Computed values

SbAs₇ (Pm, no. 6), neutral Vac_As center (site 4 of 7), supercell of 64 atoms, under antimony-rich conditions by r²SCAN+D3(BJ) (remark: doubtful: it includes the strain energy of another functional's geometry) -> defect formation energy 1.35 eV
(11-20) AlCu surface (R-3m, no. 166), 4.2 Å thick film by PBE -> mean distance to the nearest neighbour 2.589 Å, distance between the film's outermost nuclei 2.907 Å, shortest distance between two atoms 2.555 Å
(001) rock-salt sodium fluoride surface, 11.7 Å thick film by HSE06@PBE -> calculated band gap 7.68 eV; vs expt.: bulk NaF (Fm-3m): band gap = 11.5 eV
ThRh2 (P63/mmc) by r²SCAN -> lattice constant a 4.704 Å, lattice constant c 5.927 Å, density 12.80 g/cm³, mean distance to the nearest neighbour 2.798 Å, shortest distance between two atoms 2.716 Å; vs expt.: a = 4.629, c = 5.849 Å (diffraction)